LaFeS3 (space group Pm-3m)
functional: SevenNet-l3i5 (machine-learned potential)
aggregate compressional wave velocity VP: 5.225 km/s
isotropic aggregate VS: 2.296 km/s
Debye temperature from elastic constants: 291.5 K

NiCoFe6 (space group Amm2)
functional: GGA-PBE
remark: doubtful: it includes the strain energy of another functional's geometry
formation energy from the elements: 0.0 eV atom⁻¹

In2MgGeO6 (space group P-6m2), at 6 gigapascals
functional: DFT-LDA
computed energy band gap: 0.3 eV

AlInZn2O5 (space group P6_3/mmc)
functional: GGA-PBEsol
effective mass of electrons: 0.25 m_e

GeSi2C3 (space group Cm)
functional: GGA-PBEsol
DOS within ~0.4 eV of EF: 0.186 states/eV per atom

TiPd2PtSi4 (space group Pm)
functional: GGA-PBE
volume: 15 Å³/atom

CSi7 (space group P-4m2)
functional: GGA-PBEsol
volume: 17 Å³/atom

CuNaO (space group I4/mmm), under uniaxial strain of -3% in the [100] direction
functional: GGA-PBE
volume: 15 Å³/atom
expt.: unstrained CuNaO (I4/mmm): volume = 15.27 Å³/atom (diffraction)